{"compound": "Sc0.25Gd0.75AlO3", "space_group": "Pnma, #62", "system": "chemically disordered alloy", "method": "r²SCAN", "ΔHf [eV atom⁻¹]": -3.55}
{"compound": "Lu2Ru0.75Sn1.25O7", "space_group": "Fd-3m, #227", "system": "chemically disordered alloy", "method": "r²SCAN", "ΔHf [eV atom⁻¹]": -2.65}
{"compound": "F3 Ir1", "space_group": "R-3c, #167", "method": "r²SCAN", "ΔHf [eV atom⁻¹]": -1.53, "measured": "formation enthalpy = -1013 kJ/mol for Ir2F6 (0 K)"}
{"compound": "Fe4 O11 Sr4", "space_group": "Cmmm, #65", "method": "r2SCAN+U", "ΔHf [eV atom⁻¹]": -2.33}
{"compound": "Au1 Pd5 Si1", "space_group": "P4/mmm, #123", "method": "r²SCAN", "ΔHf [eV atom⁻¹]": -0.38}
{"compound": "wurtzite BP", "space_group": "P63mc", "method": "r²SCAN", "ΔHf [eV atom⁻¹]": -0.47, "measured": "BP (cubic, F-43m): formation enthalpy = -29 kcal/mol, or -0.629 eV/atom (295 K, from violet phosphorus)"}
{"compound": "InAl3As4", "space_group": "P-43m", "method": "r²SCAN", "ΔHf [eV atom⁻¹]": -0.56}
{"compound": "C18H6F6N2O4", "space_group": "P21/c, #14", "method": "r2SCAN+rVV10", "ΔHf [eV atom⁻¹]": -0.55}